Calculated properties

DFT-HSE06 run on RbAu3Se2 [P-3m1] (remark: doubtful: two programs disagree under PBEsol) finished: mean NN distance = 2.677 angstrom, lattice constant a = 6.253 angstrom [expt.: a = 6.112 Å (single crystal, single-crystal diffraction)]
DFT-r2SCAN run on Y2Sb(100) slab [I4/mmm], slab thickness = 8.7 Å finished: mean NN distance = 3.164 angstrom, height difference between the highest and lowest nuclei in the film = 7.413 angstrom, shortest interatomic distance = 3.118 angstrom
DFT-r2SCAN run on WC-type ZrSe(11-20) slab, slab thickness = 21.2 Å finished: mean NN distance = 2.729 angstrom, height difference between the highest and lowest nuclei in the film = 20.14 angstrom, shortest interatomic distance = 2.673 angstrom
r2SCAN+D3(BJ) run on Ta3TeI7 [P6_3mc], two-dimensional (2D) nanosheet, 2 layers thick finished: mean NN distance = 2.809 angstrom, thickness t measured between outermost atomic centres = 11.04 angstrom, mean interlayer d-spacing = 7.069 angstrom
DFT-r2SCAN run on V8Pt(101) slab [I4/mmm], slab thickness = 11.4 Å finished: mean NN distance = 2.473 angstrom, height difference between the highest and lowest nuclei in the film = 10.13 angstrom, shortest interatomic distance = 2.355 angstrom
DFT-PBEsol run on Mg4PdAl, thin (100)-oriented layer, approximately 10 Å thick, with Ag on the outermost Mg sites finished: mean NN distance = 2.636 angstrom, thickness t measured between outermost atomic centres = 7.500 angstrom, minimum distance d_min from a substitution site to any atom in the rest of the slab = 2.590 angstrom
DFT-r2SCAN run on MgPd8 [I4/mmm], (100) surface, 16.5 Å film finished: mean NN distance = 2.729 angstrom, height difference between the highest and lowest nuclei in the film = 15.14 angstrom, shortest interatomic distance = 2.697 angstrom
DFT-r2SCAN run on V3W3Cr2(010) slab [Immm], slab thickness = 6.4 Å finished: mean NN distance = 2.544 angstrom, height difference between the highest and lowest nuclei in the film = 4.330 angstrom, shortest interatomic distance = 2.475 angstrom
DFT-r2SCAN run on VPd3Cu2(110) slab [P4/mmm], slab thickness = 11.6 Å finished: mean NN distance = 2.566 angstrom, height difference between the highest and lowest nuclei in the film = 9.969 angstrom, shortest interatomic distance = 2.468 angstrom
DFT-PBEsol run on BaAuBiSe3(010) slab [P2_1/m], slab thickness = 4.2 Å finished: mean NN distance = 2.663 angstrom, height difference between the highest and lowest nuclei in the film = 2.869 angstrom, shortest interatomic distance = 2.510 angstrom
DFT-r2SCAN run on Y2Pt4InAl [P-3m1], (10-10) surface, 3.8 Å film finished: mean NN distance = 2.633 angstrom, height difference between the highest and lowest nuclei in the film = 2.397 angstrom, shortest interatomic distance = 2.607 angstrom
DFT-HSE06 run on fluorite CaF2(311) slab, slab thickness = 21.2 Å finished: mean NN distance = 2.293 angstrom, height difference between the highest and lowest nuclei in the film = 20.48 angstrom, shortest interatomic distance = 2.107 angstrom
DFT-r2SCAN run on Y6Al2O(111) slab [Fm-3m], slab thickness = 21.8 Å finished: mean NN distance = 2.585 angstrom, height difference between the highest and lowest nuclei in the film = 19.50 angstrom, shortest interatomic distance = 2.359 angstrom
DFT-r2SCAN run on YZn4Ga2(110) slab [Cmmm], slab thickness = 3.9 Å finished: mean NN distance = 2.591 angstrom, height difference between the highest and lowest nuclei in the film = 2.836 angstrom, shortest interatomic distance = 2.493 angstrom
DFT-PBEsol run on Y3Ag8, thin (001)-oriented layer, t_film ≈ 11 Å, surface ∥ parent {210}_cubic, outermost Ag → Cu finished: mean NN distance = 2.719 angstrom, thickness t measured between outermost atomic centres = 8.280 angstrom, minimum distance d_min from a substitution site to any atom in the rest of the slab = 2.577 angstrom
DFT-r2SCAN run on Sr3Pd2Ge4(110) slab [C2/m], slab thickness = 7.8 Å finished: mean NN distance = 2.645 angstrom, height difference between the highest and lowest nuclei in the film = 6.405 angstrom, shortest interatomic distance = 2.401 angstrom